First-principles data

- monoclinic La4N2O3 in C2/m: HSE06 volume per atom 19.2 Å^3/atom
- monoclinic Mg2Hf2SnO8 in C2/m: r²SCAN volume per atom 12.6 Å^3/atom
- Sn2BiScSe2S3 in Cm: HSE06 volume per atom 27.1 Å^3/atom
- cubic Ba2FePbO6 in Fm-3m, pressure: 12 GPa: PBEsol+U (remark: not the ground state) volume per atom 12.8 Å^3/atom
- orthorhombic CH2ClI in Pna2_1, pressure: 4 GPa: PET-MAD-S 1.6+D3(BJ) (machine-learned potential) volume per atom 15.5 Å^3/atom [experiment: CH2ClI (Pna21) at ambient pressure: volume = 20.71 Å³/atom (180 K, diffraction)]
- cubic TiRhCoCd in F-43m: GGA-PBEsol volume per atom 14.2 Å^3/atom
- orthorhombic PbZn2SnTe4 in Pmmm: r²SCAN volume per atom 28.8 Å^3/atom
- monoclinic HfZrMo4O16 in C2, pressure: 20 GPa: GGA-PBEsol volume per atom 11.0 Å^3/atom
- WPd7 in I4/mmm, at 3 GPa: r²SCAN volume per atom 14.8 Å^3/atom
- trigonal PbMoF6 in P312, +3% uniaxial deformation along [0001]: r²SCAN volume per atom 16.9 Å^3/atom
- tetragonal ScNb4Fe5 in P4/mmm, +1.2% uniaxial deformation along [100]: SevenNet-l3i5 (machine-learned potential) volume per atom 14.7 Å^3/atom
- TiRh4Zn2Ge in P4/mmm, P4/mmm order with 67% unlike pairs: GGA-PBEsol volume per atom 13.5 Å^3/atom
- monoclinic AuCuO in P2_1/m, biaxial ε∥ = +1%, (100) plane: GGA-PBEsol volume per atom 14.8 Å^3/atom
- hexagonal-diamond germanium in P6_3/mmc: r²SCAN volume per atom 22.8 Å^3/atom [experiment: Ge (Fd-3m): volume = 22.63 Å³/atom (298 K, diffraction)]
- In8As3Sb5 in C222, -1.6% uniaxial strain along [100]: GGA-PBEsol volume per atom 24.9 Å^3/atom
- orthorhombic TaCr5 in Cmmm: PET-OMat-S (machine-learned potential) volume per atom 12.7 Å^3/atom
- monoclinic C5H8F4N2O in C2/c, biaxial ε∥ = +1.5%, (001) plane: r2SCAN+D3(BJ) volume per atom 8.8 Å^3/atom [experiment: unstrained C5H8F4N2O (C2/c): volume = 9.04 Å³/atom (93 K, diffraction)]
- trigonal In3AlP2As2 in P3m1: PBEsol+D3(BJ) volume per atom 25.1 Å^3/atom
- monoclinic zinc antimonate in C2/m, pressure: 20 GPa: r²SCAN volume per atom 10.7 Å^3/atom [experiment: ZnSb2O6 (P42/mnm) at ambient pressure: volume = 11.19 Å³/atom (diffraction)]
- rhombohedral vanadium(II) oxide in R-3m, R-3m symmetry prior to optimization: N12 volume per atom 8.5 Å^3/atom [experiment: VO (Fm-3m): volume = 8.74 Å³/atom (diffraction)]
- tetragonal uranium diantimonide in P4/nmm: PET-OMat-S (machine-learned potential) (remark: not the ground state) volume per atom 27.0 Å^3/atom [experiment: volume = 26.59 Å³/atom (diffraction)]
- D019 WIr3 in P63/mmc: r²SCAN volume per atom 14.5 Å^3/atom [experiment: volume = 14.35 Å³/atom (diffraction)]
- tetragonal ErAgTe2 in P-42_1m, pressure: 1 GPa: GGA-PBEsol volume per atom 27.4 Å^3/atom
- orthorhombic hafnium(IV) oxide in Pbcn, +0.75% uniaxial deformation along [001]: GGA-PBEsol volume per atom 12.2 Å^3/atom [experiment: unstrained HfO2 (P21/c): volume = 11.53 Å³/atom (diffraction)]
- orthorhombic Y4S3O4 in Amm2, pressure: 4.5 GPa: HSE06 volume per atom 16.1 Å^3/atom
- CoNi3Al4 in Pmmm, -1% biaxial strain in the (100) plane: GGA-PBEsol volume per atom 11.5 Å^3/atom
- tetragonal Pb4SnS3Se2 in I4/mmm, +1% uniaxial deformation along [110]: N12 volume per atom 27.1 Å^3/atom
- Ga4Al4P5As3 in Pmm2: GAM volume per atom 21.9 Å^3/atom
- tetragonal In2AlSb3 in I4/mmm, -3% uniaxial deformation along [110]: r²SCAN volume per atom 26.2 Å^3/atom
- alpha-molybdenum diboride in P6/mmm, biaxial ε∥ = +3%, (11-20) plane: optB88-vdW volume per atom 9.3 Å^3/atom [experiment: unstrained MoB2 (P6/mmm): volume = 8.14 Å³/atom (diffraction)]
- tetragonal AlGaTe2 in P4/nmm, biaxial ε∥ = -1.5%, (001) plane: GGA-PBEsol volume per atom 23.7 Å^3/atom
- Sr3Ge2O7 in I4/mmm, +3% uniaxial strain along [110]: MACE-MPA-0 (machine-learned potential) volume per atom 12.8 Å^3/atom